ScAlN2 (R-3m), (10-10) surface, 4.4 Å film
functional: RPBE
theoretical lowest direct bandgap: 0.220 eV

rocksalt tin selenide (001) surface (No. 225), 11.9 Å film
functional: HSE06 hybrid DFT
theoretical lowest direct bandgap: 0.676 eV
experimental value: bulk SnSe (orthorhombic layered, Pnma): smallest direct gap 1.06 eV (single crystal, 300 K, spectroscopic ellipsometry)

orthorhombic Sr3P4 (010) surface (No. 43), 8.6 Å film
functional: HSE06 hybrid DFT
theoretical lowest direct bandgap: 1.703 eV

trigonal NaCuCl2 (No. 156)
functional: HSE06 hybrid DFT
theoretical lowest direct bandgap: 2.806 eV

tetragonal CdTeMoO6 (No. 113), free-standing 2D crystal, 1 layer
functional: r2SCAN meta-GGA
theoretical lowest direct bandgap: 3.604 eV
experimental value: bulk CdTeMoO6 (tetragonal, P-421m): band gap 3.59 eV

wurtzite zinc selenide (No. 186)
functional: r2SCAN meta-GGA
theoretical lowest direct bandgap: 1.992 eV
experimental value: band gap 2.83 eV (wurtzite)

monoclinic GeSb2SeTe3 (No. 8)
functional: HSE06@PBE
remark: doubtful: the step to a band edge, which was taken from another method's bands, may not hold here
theoretical lowest direct bandgap: 0.306 eV

orthorhombic ordered W0.5Mo0.5O3 (No. 26), free-standing 2D crystal, 1 layer
functional: HSE06@PBE
theoretical lowest direct bandgap: 3.780 eV

monoclinic SnGe2Te3 (No. 8)
functional: HSE06@PBE
theoretical lowest direct bandgap: 0.571 eV

low cristobalite (silica), (100) facet, 5.1 Å film
functional: DFT-LDA
theoretical lowest direct bandgap: 5.488 eV
experimental value: bulk SiO2 (P42/mnm): optical gap 8.75 eV (single crystal, 290 K, optical absorption threshold)

tetragonal Pb3S2Se (110) surface (No. 139), 6.1 Å film
functional: DFT (PBEsol)
theoretical lowest direct bandgap: 1.369 eV

rhombohedral lanthanum gallate (11-20) surface, 11.2 Å film
functional: DFT (PBE)
theoretical lowest direct bandgap: 2.655 eV
experimental value: bulk LaGaO3 (orthorhombic perovskite, Pnma): band gap 4.4 eV

AgAlCl4 (C2/m), sheet, 3 layers
functional: rev-vdW-DF2
theoretical lowest direct bandgap: 3.050 eV

corundum-type indium oxide (0001) surface, 9.8 Å film
functional: HSE06@PBE
theoretical lowest direct bandgap: 2.798 eV
experimental value: bulk In2O3 (cubic bixbyite, Ia-3): band gap 2.7 eV (single crystal, photoemission)

zincblende mercury selenide (110) surface, 8.9 Å film
functional: TPSS
theoretical lowest direct bandgap: 0.678 eV
experimental value: bulk HgSe (F-43m): band gap 0.0 eV (zero-gap material)

rhombohedral In5P2AsSb2 (11-20) surface (No. 160), 8.7 Å film
functional: r²SCAN+rVV10
theoretical lowest direct bandgap: 1.157 eV

alpha-cesium chloride (110) surface (No. 221), 8.6 Å film
functional: HSE06@PBE
theoretical lowest direct bandgap: 5.557 eV
experimental value: bulk CsCl (Pm-3m): band gap 8.3 eV

monoclinic BiSbS3 (No. 8), free-standing 2D crystal, 2 layers
functional: HSE06 hybrid DFT
theoretical lowest direct bandgap: 1.495 eV

cubic boron arsenide (No. 216)
functional: HSE06@PBE
theoretical lowest direct bandgap: 4.090 eV
experimental value: smallest direct gap 4.12 eV (zinc blende, 300 K, spectroscopic ellipsometry)

cubic thallium chloride (001) surface (No. 225), 16.3 Å film
functional: DFT (PBE)
theoretical lowest direct bandgap: 2.706 eV
experimental value: bulk TlCl (CsCl structure, Pm-3m): smallest direct gap 3.41 eV (4.2 K, X6+ to X6-)

rhombohedral ScGaMgO4 (11-20) surface (No. 160), 5.0 Å film
functional: revTPSS
theoretical lowest direct bandgap: 3.170 eV

MgSnN2 (P3m1), (11-20) surface, 8.6 Å film
functional: DFT (PBE)
theoretical lowest direct bandgap: 0.204 eV
experimental value: bulk MgSnN2 (alloy, Fm-3m): band gap 2.3 eV

Janus SnSSe (P3m1), sheet, 4 layers
functional: PBE+D3
theoretical lowest direct bandgap: 0.767 eV

monoclinic In2AlP3 (010) surface (No. 9), 10.5 Å film
functional: DFT-LDA
theoretical lowest direct bandgap: 1.446 eV